## trigonal C2K2Pd in P-3m1
HSE results
computed band-gap energy: 2.27 eV
experiment: optical gap 2.55 eV (at the absorption edge's inflection point, at an unstated temperature, by diffuse reflectance, on a powder)

## Tl2Ta3NbO11 in C2/c
HSE results
computed band-gap energy: 2.84 eV

## rhombohedral AlInTe2 in R3m
HSE results
computed band-gap energy: 1.26 eV

## LiAl2PS2 in Cmc21
r²SCAN results
computed band-gap energy: 3.02 eV

## triclinic CaGe5P6Se18 in P1
HSE results
computed band-gap energy: 2.29 eV

## alpha-MnSe in Fm-3m
HSE results
computed band-gap energy: 2.31 eV
experiment: band gap 2.5 eV (NaCl type)

## rhombohedral Na3OS3V in R3m
HSE06+D3 results
computed band-gap energy: 2.25 eV

## monoclinic AgCNO in P21/m
HSE results
computed band-gap energy: 4.44 eV